In experiments on unstrained Sb2S3 (Pnma), the smallest direct gap is 1.72 eV (single crystal, direct, optical absorption).
Task: estimate the PBE0 result for antimony(III) sulfide (R-3c, no. 167) (at the lattice parameters of Sb2Se3).
Answer: theoretical smallest direct gap 2.377 eV

Q: What does OFR2 give for Hf2SnS4Se2 (P3m1) (at 0.5 GPa)?
A: The theoretical smallest direct gap is 1.465 eV.

Task: estimate the HSE06 result for Pb3SnTe3S (Cm, no. 8).
Answer: theoretical smallest direct gap 0.926 eV

Task: estimate the DD-r2SCANH+SOC result for sodium monouranate (Pbam, no. 55) ([010]–[100] shear strain: +4.5%).
Answer: theoretical smallest direct gap 4.860 eV

Task: estimate the HSE06 result for MgHg4S2Se3 (Imm2).
Answer: theoretical smallest direct gap 0.629 eV

Q: What does vdW-DF-cx give for PbHg2Zn3Se6 (Pmm2, no. 25)?
A: The theoretical smallest direct gap is 0.713 eV.

Task: estimate the r²SCAN result for Pb4SnSe3Te2 (R3m, no. 160).
Answer: theoretical smallest direct gap 0.587 eV

Task: estimate the r2SCAN0 result for ordered Mg0.5Cd0.5Se (Cm, no. 8).
Answer: theoretical smallest direct gap 3.424 eV

Task: estimate the MS2 result for Cs2PbHgCl6 (Fm-3m, no. 225) (under uniaxial strain of -3.6% in the [111] direction).
Answer: theoretical smallest direct gap 2.363 eV

In experiments on unstrained Ca2SnO4 (Pbam), the band gap is 5.05 eV.
Task: estimate the HSE06 result for Ca2SnO4 (Pbam) (-1.5% biaxial strain in the (001) plane).
Answer: theoretical smallest direct gap 4.626 eV, E(ε) − E(0) 5.353 meV/atom and mean in-plane stress (negative in compression) -4.161 GPa

As measured, HfSe2 (1T, P-3m1) has a smallest direct gap of 2.02 eV (reflectivity).
Task: estimate the r²SCAN result for hafnium(IV) selenide (P42/nmc, no. 137).
Answer: theoretical smallest direct gap 0.586 eV

In the lab, GaP (P63mc) shows a band gap of 2.19 eV (nanostructure, film, 10 K, photoluminescence excitation). In the lab, GaP (phase not stated) at ambient pressure shows a hole mass of 0.6 m_e (4 K).
Task: estimate the HSE06 result for wurtzite gallium(III) phosphide (P63mc, no. 186) (under 6 GPa pressure).
Answer: theoretical smallest direct gap 2.360 eV and harmonic mean of the directional hole effective masses 0.299 m_e